HfTi2S5Se (space group P3m1) by rVV10 (remark: without LO-TO splitting) -> highest zone-center phonon 342 cm-1
SnMoSe4 (space group Cm) by LDA -> volume 22 Å³/atom
Cd2HgSeTe2 (space group Cm) by PBEsol -> shear modulus (Hill average) 14.25 GPa, Young's modulus (Hill average) 38.62 GPa, Poisson's ratio (Hill average) 0.355, longitudinal speed of sound in a polycrystal 3.117 km/s, transverse speed of sound in a polycrystal 1.477 km/s, elastic Debye temperature 155.5 K
Cr4Ru (space group I4/m) by MS-PBEl -> density of states within about 0.2 eV of the Fermi level 1.069 states/eV per atom
ZnScInSSe3 (space group P1) by HSE06 -> volume 27 Å³/atom
NaLi2Se8S (space group Imm2) by r2SCAN -> density 3.997 g/cm³, mean distance to the nearest neighbour 2.421 Å, lattice constant a 7.193 Å, lattice constant b 10.73 Å, lattice constant c 7.543 Å, mean distance from Se to its nearest neighbour 2.263 Å
Mg3Hf3NiPd5 (space group Cmm2), at 4 GPa by PBEsol -> lowest optical phonon at the zone centre (negative if imaginary) 62.13 cm⁻¹
TaNb5S6 (space group P-31m) by rSCAN -> density of states within about 0.4 eV of the Fermi level 0.599 states/eV per atom
beta-Mg2V2O7, uniaxial strain ∥ [100]: +0.8% by MACE-MPA-0 (machine-learned potential) -> energy relative to the unstrained cell 0.254 meV/atom, uniaxial stress, positive in tension 0.811 GPa
BaIr2Cd (space group R-3m) by PET-OMat-S (machine-learned potential) -> bulk modulus 75 GPa
ZrGeO4 (space group I41md) by PBEsol -> electron effective mass 0.37 m_e
AgSeO3 (space group P2_1/m), (001) in-plane biaxial strain of +4.5%, no out-of-plane cell relaxation by LDA -> theoretical band gap 0.7 eV
Cd5MgSTe5 (space group P3m1) by r2SCAN -> theoretical band gap 0.9 eV
K2CdSnBi2 (space group P3m1) by HSE06 -> formation energy -0.3 eV/atom
Al4TeS5 (space group P1) by r2SCAN+D3(BJ) (remark: doubtful: it includes the strain energy of another functional's geometry) -> formation energy -1.1 eV/atom
RbLiSe (space group P-6m2) by LMBJ -> electron effective mass 0.39 m_e
SnGeSi2O8 (space group Cmm2) by LDA -> electron effective mass 0.32 m_e
Sc4Pd4AgAu3 (space group Imm2) by r2SCAN -> density of states within about 0.4 eV of the Fermi level 0.499 states/eV per atom, highest zone-centre vibration of the computed cell 240.1 cm⁻¹, energy of mixing from ScPdAg and ScPdAu in the I4mm structure -4.789 meV/atom
CsAgPo (space group P4/nmm) by HSE06 -> formation energy -0.6 eV/atom
HfNbSi (space group Ima2) by PET-OMat-S (machine-learned potential) -> lowest optical phonon at the zone centre (negative if imaginary) 114.1 cm⁻¹
InGaSSe (space group Cm) by optB88-vdW -> hole mass (harmonic mean over directions) 0.168 m_e
V2W2O11 (space group R-3m) by r2SCAN+D3(BJ) (remark: doubtful) -> hole mass (harmonic mean over directions) 2.139 m_e
Sr3ZnGa3Si2 (space group P-62m) by LDA -> density of states within about 0.2 eV of the Fermi level 0.358 states/eV per atom
W2Mo2Si7Ge (space group I4mm), external pressure of 1.5 GPa by PET-MAD-S 1.6 (machine-learned potential) -> lowest optical phonon at the zone centre (negative if imaginary) 150.7 cm⁻¹
In3Se2S2 (space group C2/m), ε_biax = -1.5% in the (001) plane by r2SCAN -> longest distance from In to its first shell of neighbours 2.829 Å, strain normal to the (001) plane 1.059 %
Hf2SSeTe2 (space group P3m1) by r2SCAN+D3(BJ) -> volume 27 Å³/atom
Zr3NbCN3 (space group Amm2) by PBEsol -> bulk modulus 273 GPa
WSiGe (space group P3212), on the lattice of TaSiGe by LAK (remark: doubtful: the gap is so narrow that the bands may be crossed or inverted) -> theoretical smallest direct gap 0.491 eV
LaScO3 (space group P-6m2) by PBE0 -> volume 19 Å³/atom [expt.: LaScO3 (Pnma): volume = 13.31 Å³/atom (diffraction)]
WRu (space group P4_2/mmc) by PET-OMat-S (machine-learned potential) -> volume 15 Å³/atom
PbSe2 (space group I4/mcm), ε_biax = +1.5% in the (001) plane by PET-MAD-S 1.6 (machine-learned potential) -> lowest optical phonon at the zone centre (negative if imaginary) -25.57 cm⁻¹
CdBe3Se3Te (space group R3m) by PBEsol -> static dielectric constant 9